Within HSE06, AuNa4HCl2 [P2/m] is found to have a mean atomic volume of 22.6 Å³ per atom. AlScCO [R-3m] was studied in SevenNet-l3i5+D3(BJ) (machine-learned potential), where its mean atomic volume equals 11.5 Å³ per atom. As measured, AlScCO (R-3m) has a volume of 11.55 Å³/atom (293 K, diffraction). InZn2CdSr [Imm2] was studied in AM05, where its mean atomic volume equals 23.1 Å³ per atom. Within rev-vdW-DF2, Hg2SeTe [P3m1] ([1-100] axis strained uniaxially by +0.75%) is found to have a mean atomic volume of 33.7 Å³ per atom. Na3TeO3F3 [R3] (at 6 GPa) was studied in HSE06, where its mean atomic volume equals 12.3 Å³ per atom. Within PBEsol, KLiMg2Bi2 [P4mm] is found to have a mean atomic volume of 30.9 Å³ per atom. Within PBEsol, V2Nb2Ta2AsP5 [Cm] is found to have a mean atomic volume of 14.9 Å³ per atom. Within PBEsol, BiSbOSe2 [Cmc21] is found to have a mean atomic volume of 23.0 Å³ per atom.